First-principles data

Cd1 S1 Se1 Zn1 (Pmm2, #25), +1.2% uniaxial strain along [010] / Stillinger-Weber (force field) / volume per atom: 23.9 Å³ per atom
As1 Br1 Mn2 (P3m1, #156), at 3 GPa / rVV10 / volume per atom: 21.0 Å³ per atom
high quartz (silicon dioxide), +1.2% biaxial strain in the (10-10) plane / Tersoff (force field) / volume per atom: 14.4 Å³ per atom; vs expt.: unstrained SiO2 (P6222): volume = 13.23 Å³/atom (diffraction)
Ag2PbO2 (C2/c) / CHGNet 0.3.0 (machine-learned potential) / volume per atom: 18.5 Å³ per atom; vs expt.: volume = 17.34 Å³/atom (diffraction)
BAs (boron monoarsenide) (P63/mmc, #194) / GFN1-xTB (tight binding) / volume per atom: 17.1 Å³ per atom; vs expt.: BAs (F-43m): volume = 13.63 Å³/atom (diffraction)
O6 Sn1 Ti2 (C2, #5), -1% biaxial strain in the (001) plane / PET-OMat-S (machine-learned potential) / volume per atom: 19.6 Å³ per atom
Ag1 Hf2 (I4/mmm, #139), -1.5% biaxial strain in the (001) plane / AM05 / volume per atom: 19.7 Å³ per atom
Ir1 Mo2 (Fm-3m, #225), at 3 GPa / DFT-r2SCAN / volume per atom: 17.8 Å³ per atom
Cd1 Se2 Zn1 (P3m1, #156) / PET-OMAD-S (machine-learned potential) / volume per atom: 25.2 Å³ per atom
Ga1 Sn2 V1 (R3m, #160) / rev-vdW-DF2 / volume per atom: 21.0 Å³ per atom
ZnSiO3 (zinc metasilicate) (C2/m, #12) / PW91 / volume per atom: 9.8 Å³ per atom; vs expt.: ZnSiO3 (C2/c): volume = 11.05 Å³/atom (diffraction)
S1 Se3 W2 (P-6m2, #187), -3% uniaxial strain along [11-20] / PET-MAD-S 1.6+D3(BJ) (machine-learned potential) / volume per atom: 19.6 Å³ per atom
Hf1 Se4 Zr1 (Pc, #7) / PET-OMat-S (machine-learned potential) / volume per atom: 23.4 Å³ per atom
Bi2 Pb1 Te4 (I-4m2, #119), at 1.5 GPa / GFN1-xTB (tight binding) / volume per atom: 31.8 Å³ per atom
N4 Sc3 Ti1 (Pm-3m, #221), -0.75% biaxial strain in the (110) plane / PET-OMAD-S (machine-learned potential) / volume per atom: 10.5 Å³ per atom
diamond (carbon) / PBE+D3 / volume per atom: 5.7 Å³ per atom; vs expt.: volume = 5.67 Å³/atom (313 K, diffraction)